[rVV10] B2NP [No. 187]: density = 2.172 g/cm³, mean distance to the nearest neighbour = 1.692 Å, lattice constant a = 2.931 Å, lattice constant c = 6.845 Å, mean distance from the B site to its 3 nearest neighbours = 1.692 Å
[PBE+D3(BJ)] InGaSSe [No. 156], ε_biax = +2.4% in the (0001) plane, all other strains zero: mean distance to the nearest neighbour = 2.529 Å, shortest distance from Se to its first shell of neighbours = 2.517 Å, longest distance from Se to its first shell of neighbours = 2.639 Å
[DFT (PBEsol)] Ni3Cu3InBi [No. 6]: volume = 14 Å³/atom
[revPBE] FePd [Pm-3m] (remark: not the ground state; doubtful: it includes the strain energy of another functional's geometry): energy relative to the CuPt type structure = 37.55 meV/atom
[DFT (PBE)] Mg3Hg3As2P [No. 174]: density = 7.277 g/cm³, mean distance to the nearest neighbour = 2.800 Å, lattice constant a = 7.306 Å, lattice constant c = 4.223 Å, mean distance from the Mg site to its 11 nearest neighbours = 3.133 Å
[PBE+D3(BJ)] defect chalcopyrite ZnGa2Se4: electron effective mass = 0.14 m_e
[DFT (PBEsol)] MgCo3O4 [No. 10]: magnetic moment = 0.0 μB/atom
[DFT (PBEsol)] Bi2Al4O9 [No. 55]: volume = 12 Å³/atom [experimental value: volume 11.91 Å³/atom (300 K, diffraction)]
[revTPSS] Lu2GaAlO6 [No. 12]: electron effective mass = 0.36 m_e
[DFT (PBEsol)] LiCu4PAs2 [No. 123], under 8 GPa: change in volume = -14.65 %
[DFT (PBEsol)] CuPt-ordered Ga2AsSb: density of states within about 0.2 eV of the Fermi level = 0.026 states/eV per atom
[r2SCAN+D3(BJ)] Sc3AlN4 [No. 6]: electron effective mass = 0.57 m_e
[rSCAN] TaSiC2 [No. 156] (remark: doubtful: it includes the strain energy of another functional's geometry): formation energy = 0.0 eV/atom
[MACE-MPA-0 (machine-learned potential)] MgTiCo6C2 [No. 123], ε_[100] = -1%, uniaxial: volume = 11 Å³/atom
[rev-vdW-DF2] HfTi2Se5Te, nanosheet, constrained to the HfZr2Se5Te lattice: work function = 5.3 eV
[DFT (PBEsol)] BaPd2CSe [No. 99]: theoretical band gap = 0.0 eV
[SevenNet-l3i5 (machine-learned potential)] AuLuSSe [No. 160]: volume = 26 Å³/atom
[r2SCAN+D3(BJ)] Al4PAs3 [No. 25], (001) in-plane biaxial strain of +2%: electron effective mass = 0.34 m_e
[DFT-LDA] δ-WN [No. 187], under 10 GPa: theoretical band gap = 0.0 eV
[rev-vdW-DF2] PbTiCl6 [No. 146], (0001) in-plane biaxial strain of +2%: lattice constant a = 6.933 Å, density = 3.433 g/cm³, mean distance to the nearest neighbour = 2.420 Å, shortest distance from Cl to its first shell of neighbours = 2.334 Å, longest distance from Cl to its first shell of neighbours = 2.392 Å
[SevenNet-0 (machine-learned potential)] CaSnS2 [No. 166] (remark: without LO-TO splitting): highest zone-center phonon = 261 cm-1
[DFT (PBE)] cubic SrTiO3 [No. 221]: volume = 12 Å³/atom [experimental value: volume 11.91 Å³/atom (diffraction)]
[r2SCAN+D3(BJ)] SnGeSSe3 [No. 156]: volume = 24 Å³/atom
[DFT (PBEsol)] ilmenite-type MnGeO3 [R-3], -2% uniaxial strain along [0001]: electron effective mass = 0.31 m_e